Compound & Space group & System & Functional & Result & measured \\
\hline
cubic Ba2AgP & Fm-3m & - & HSEsol & formation energy -0.71 eV/atom & - \\
hexagonal LaMgIn & P-62m & (21-31) slab & DFT-r2SCAN & surface energy 0.99 J/m2 & - \\
Rb2MgZnF6 & Fm-3m & - & DFT-HSE06 & calculated least direct gap 8.25 eV & - \\
cubic CaCu3Co4O12 & Im-3 & - & r2SCAN+U & density 6.14 g/cm³; energy above competing phases 46 meV/atom; states at Fermi level 0.39 per eV per atom & - \\
SrCu2SiSe4 & Ama2 & - & DFT-PBE & formation energy -0.75 eV/atom & - \\
orthorhombic Mn5CuAu3 & Amm2 & - & DFT-r2SCAN & largest atomic moment 3.99 μB; magnetisation 0.00 T; size of the spin polarisation at Fermi level 0.0 %; lead of parallel spins over the best other order -306 meV per magnetic atom & - \\
EuCo2P2 & I4/mmm & - & DFT-r2SCAN & largest atomic moment 6.73 μB; magnetisation 1.23 T; size of the spin polarisation at Fermi level 37 %; lead of parallel spins over the best other order -5 meV per magnetic atom & - \\
tetragonal Cu3(NH3)4Br4 & I4/m & - & DFT-HSE06 & volume 13.8 Å³/atom & - \\
monoclinic RbSnAsSe3 & Cm & - & r2SCAN+rVV10 & calculated band gap 1.28 eV & - \\
trigonal Fe3Be2Ge & P-3m1 & - & DFT-r2SCAN & density 6.64 g/cm³; cohesive energy 4.20 eV/atom; states at Fermi level 0.59 per eV per atom & - \\
tetragonal GdPdAuIn & P4/nmm & - & DFT-r2SCAN & largest atomic moment 7.08 μB; magnetisation 1.04 T; size of the spin polarisation at Fermi level 10 %; lead of parallel spins over the best other order 6 meV per magnetic atom & - \\
rhombohedral Eu3(PO4)2 & R-3m & - & r2SCAN+rVV10 & density 6.58 g/cm³; cohesive energy 6.01 eV/atom & - \\
monoclinic Ca3AgRuO6 & C2/c & - & DFT-r2SCAN & net magnetic moment 0.00 μB/atom & - \\
tetragonal LaRh2Ge2 & I4/mmm & - & DFT-PBE & formation energy -0.90 eV/atom & - \\
Rb3Co4O8 & P-4 & - & r2SCAN+U & largest atomic moment 2.89 μB; magnetisation 0.05 T; lead of parallel spins over the best other order -378 meV per magnetic atom & - \\
orthorhombic NbIrAl & Cmcm & - & DFT-r2SCAN & formation energy -0.68 eV/atom & - \\
orthorhombic Tl2PbCdTe4 & I222 & - & r2SCAN+rVV10 & formation energy -0.32 eV/atom & - \\
Cs2PbNiF6 & Fm-3m & - & r2SCAN+U & density 5.97 g/cm³ & - \\
tetragonal ThPaSb & P4/nmm & - & DFT-PBE & net magnetic moment 0.00 μB/atom & - \\
cubic Cs2GeBr6 & Fm-3m & - & DFT-PBE & formation energy -1.14 eV/atom & - \\
LaB2C2 & P4/mbm & - & DFT-r2SCAN & formation energy -0.52 eV/atom & - \\
RbNaSiF6 & F-43m & - & DFT-r2SCAN & formation energy -3.35 eV/atom & - \\
orthorhombic CsNaMoO4 & Pna21 & - & r2SCANh & formation energy -2.22 eV/atom & - \\
cubic RbNaTa2O6 & Fm-3m & metal: Na & DFT-r2SCAN & reduction limit against Na 0.54 V; capacity for Na of the first step of reduction 24 mAh/g & - \\
orthorhombic LuRhGe & Pnma & - & DFT-PBE & formation energy -0.96 eV/atom & - \\
trigonal CaZn2As2 & P-3m1 & - & DFT-HSE06 & volume 21.1 Å³/atom & volume 21.03 Å³/atom (diffraction) \\
monoclinic NbVMoO8 & Cm & - & DFT-r2SCAN & net magnetic moment 0.00 μB/atom & - \\
LiBe2AlS4 & Pmn21 & - & DFT-r2SCAN & volume 16.8 Å³/atom & - \\
K3NbSe4 & Cmc21 & - & DFT-PBE & volume 34.1 Å³/atom & - \\
cubic CsAg3TiO4 & P-43m & - & r2SCAN+rVV10 & density 5.19 g/cm³; energy above competing phases 227 meV/atom; cohesive energy 4.29 eV/atom & - \\
KIOF4 & P1 & - & DD-r2SCANH with spin-orbit coupling & calculated band gap 9.48 eV & - \\
tetragonal Ti4CoBi2 & I4/mcm & - & DFT-PBE & net magnetic moment 0.00 μB/atom & - \\